Computed values

According to modified Tersoff (force field), hexagonal diamond Si in P63/mmc has a cell volume per atom of 20.0 Å^3/atom. In experiments on Si (Fd-3m), the volume is 20.02 Å³/atom (diffraction).

At the PBEsol level, Si3C2Ge in P3m1 shows an enthalpy of formation of 0.04 eV atom⁻¹.

According to PBEsol, orthorhombic BaPbTi2O6 in Amm2 (remark: doubtful) has a hole effective mass (harmonic mean over directions) of 1.228 m_e.

At the PW91 level, tetragonal HfWO5 in I4mm (remark: doubtful) shows an electron effective mass of 0.44 m_e.

According to HSE06@PBE, tetragonal RuAl3 in P42/mnm has a calculated bandgap of 0.50 eV.

At the PBE level, trigonal BeMg2S2Se in P3m1 shows an enthalpy of formation of -1.11 eV atom⁻¹.

According to PBE, monoclinic Ga3AlPBi3 in Cm has a cell volume per atom of 29.9 Å^3/atom.

At the PBEsol level, fluorite-type CoSi2 ((001)-plane biaxial strain: +3%, cell clamped out of plane) shows a ⟨dNN⟩ of 2.353 Å, a minimum first-shell distance around Si of 2.353 Å and a maximum distance from Si to its first-shell neighbors of 2.353 Å.

At the CHGNet 0.3.0 (machine-learned potential) level, zincite (ZnO) shows a cell volume per atom of 12.4 Å^3/atom. When it is measured, the volume is 11.80 Å³/atom (diffraction).

According to PET-OMat-S (machine-learned potential), monoclinic Sc4InAlN6 in C2/m (-2% axial strain in the [001] direction) has an energy relative to the unstrained structure of 4.967 meV/atom and a uniaxial stress σ (positive in tension) of -7.118 GPa.

According to PBE+D3(BJ), trigonal ordered In0.25Ga0.75Se0.75S0.25 in P3m1 has a calculated bandgap of 0.71 eV.

At the HSE06@PBE level, rhombohedral CsBiF4 in R-3m (P = 3 GPa) shows a calculated Eg^dir of 6.085 eV.

At the PBEsol level, vacancy-ordered double perovskite Cs2ZrI6 ((001) plane strained biaxially by -1.6%) shows a crystallographic density Dx of 4.936 g/cm3, a ⟨dNN⟩ of 3.101 Å, a minimum first-shell distance around I of 2.837 Å, a maximum distance from I to its first-shell neighbors of 2.855 Å and a lattice strain perpendicular to the (001) planes of 1.574 %.

According to PBE, rhombohedral Mn2Ag4GaPb in R-3m has a mean density of states in a window of roughly ±0.2 eV centred on EF of 0.364 states/eV per atom, a spin polarization P close to the Fermi level of -22.89 % and a largest single-site spin moment (m_max) of 3.977 μ_B.

According to PBEsol, orthorhombic ordered Hf0.5Ti0.5O2 in Pmn21 (remark: doubtful: it includes the strain energy of another functional's geometry) has an enthalpy of formation of -3.41 eV atom⁻¹. In experiments on HfTiO4 (orthorhombic alpha-PbO2 type, disordered, Pbcn), the formation enthalpy is -2034 kJ/mol (powder, 298 K, oxide-melt solution calorimetry with tabulated oxide enthalpies).

According to PBE, Ru4N3 in I4/mmm (on the lattice of Nb4N3) has a mean density of states in a window of roughly ±0.2 eV centred on EF of 1.311 states/eV per atom, a spin polarization P close to the Fermi level of -11.91 % and a largest single-site spin moment (m_max) of 0.355 μ_B.

According to PBE, monoclinic Co4TaZrSi4 in C2/m has a calculated bandgap of 0.00 eV.

According to PBE, tetragonal Mg2Ni8P in P4/mmm has a largest single-site spin moment (m_max) of 0.410 μ_B.

At the PET-OMAD-S (machine-learned potential) level, trigonal TiNb3Al2C2 in P-3m1 shows a cell volume per atom of 14.1 Å^3/atom.

At the PET-MAD-S 1.6 (machine-learned potential) level, wurtzite GaP in P63mc (+4.5% biaxial strain in the (11-20) plane) (remark: without LO-TO splitting) shows a highest phonon wavenumber at q = 0 (without LO–TO splitting) of 337 cm^-1. In the lab, unstrained GaP (F-43m) shows a highest zone-centre phonon of 364.2 cm⁻¹ (far-infrared ellipsometry).

At the PBEsol level, monoclinic Pb3ZrTi2O9 in Cm ((001) plane strained biaxially by +0.5%) shows a hole effective mass (harmonic mean over directions) of 0.537 m_e, an energy relative to the unstrained structure of 0.300 meV/atom and a mean in-plane normal stress in the tension-positive convention of 1.051 GPa.

According to r²SCAN, tetragonal CsS2 in I4/mmm (remark: without LO-TO splitting) has a highest phonon wavenumber at q = 0 (without LO–TO splitting) of 604 cm^-1.

According to PBE, tetragonal MnFePtNi9 in P4mm has a cell volume per atom of 11.6 Å^3/atom.

According to rev-vdW-DF2, alpha-cristobalite-like CO2 has a hole effective mass (harmonic mean over directions) of 1.431 m_e.

According to SevenNet-l3i5 (machine-learned potential), tetragonal PbRu2SnO6 in P4/mmm (P = 4 GPa) has a cell volume per atom of 12.4 Å^3/atom.

At the SevenNet-0 (machine-learned potential) level, hexagonal SrHfRu6Si4 in P6/mmm (remark: without LO-TO splitting) shows a highest phonon wavenumber at q = 0 (without LO–TO splitting) of 471 cm^-1.

At the MS2 level, cubic Sr2NbAuO6 in Fm-3m shows a mean density of states in a window of roughly ±0.2 eV centred on EF of 0.261 states/eV per atom.

At the PET-OMAD-S+D3(BJ) (machine-learned potential) level, La2TaSbO8 in Cm (+2% biaxial strain in the (010) plane) shows a cell volume per atom of 14.2 Å^3/atom.

According to PBEsol, γ-HMnO2 in P21/c (at 4 GPa) has a magnetization M of 0.00 μB/atom.

At the PET-OMAD-S+D3(BJ) (machine-learned potential) level, Cd5Hg2SeTe6 in Imm2 shows an incompressibility of 46 GPa.

According to MACE-MPA-0 (machine-learned potential), trigonal ordered In0.25Ga0.25Al0.5P in P3m1 (20% unlike-species pairs, P3m1 ordering) has a cell volume per atom of 22.2 Å^3/atom.

At the PBEsol level, trigonal Cd3MnAs2I2 in P3m1 (AFM, alternating (0001) planes) shows a largest single-site spin moment (m_max) of 4.201 μ_B and a total energy relative to the ferromagnetically initialized calculation of 18.54 meV per Mn atom.